DFT results

Ga5Al2Sb7 (Imm2) by hybrid DFT (HSE06) => calculated widest gap near the Fermi level 1.086 eV, calculated gap between filled and empty levels 1.086 eV
orthorhombic Ti3HfO8 (Amm2, no. 38) by DFT (PBE) (remark: doubtful: it relaxed to a cell whose proportions differ from the given one's by over 8%) => calculated widest gap near the Fermi level 2.999 eV, calculated gap between filled and empty levels 2.999 eV
hexagonal BN (P-6m2, no. 187), neutral B interstitial (B_i), 36-atom simulation cell by rev-vdW-DF2 (remark: doubtful) => calculated widest gap near the Fermi level 0.941 eV; vs experiment: undoped BN (P-6m2): optical gap = 6.04 eV (deep-UV cryogenic micro-photoluminescence of the exciton)
SnSi5C6 (P3m1), B substituting for Si (site 5 of 5), 1 in 20 by DFT (PBEsol) => calculated widest gap near the Fermi level 1.195 eV, calculated gap between filled and empty levels 0.000 eV
ZnSiO3 (Ibam), Mg substituting for Zn, 1 in 8 by DFT-LDA => calculated widest gap near the Fermi level 3.458 eV, calculated gap between filled and empty levels 3.458 eV
trigonal Al5InN6 (P3m1, no. 156), Mg substitutional on Al (Mg_Al) (site 5 of 5), 6.67% Mg substitution by revPBE+D3(BJ) => calculated widest gap near the Fermi level 2.088 eV, calculated gap between filled and empty levels 0.000 eV
trigonal Zn6S2Se3Te (P3m1, no. 156), neutral antisite S on the Se sublattice (S_Se) (site 1 of 3), 36-atom simulation cell by HSE06@PBE => calculated widest gap near the Fermi level 1.135 eV, calculated gap between filled and empty levels 1.135 eV
monoclinic Al5B2P7 (Cm, no. 8) by HSE06@PBE => calculated widest gap near the Fermi level 1.697 eV, calculated gap between filled and empty levels 1.697 eV
orthorhombic AlOCl (Pmmn, no. 59) by PBE0@PBE => calculated widest gap near the Fermi level 8.202 eV, calculated gap between filled and empty levels 8.202 eV
wurtzite AlAs (P6_3mc, no. 186), Ge substitutional on Al (Ge_Al), 1 of 18 replaced by PBE0 => calculated widest gap near the Fermi level 1.104 eV, calculated gap between filled and empty levels 0.755 eV, largest spin moment on one atom 0.139 μB; vs experiment: undoped AlAs (F-43m): band gap = 2.16 eV
rhombohedral Al3GaPAs3 (R3m, no. 160), neutral As vacancy defect (v_As) (site 2 of 3), 32-atom simulation cell by DFT (r2SCAN) => calculated widest gap near the Fermi level 0.339 eV, calculated gap between filled and empty levels 0.000 eV
InSe, sheet by DFT (PBEsol) => calculated widest gap near the Fermi level 1.715 eV, calculated gap between filled and empty levels 1.715 eV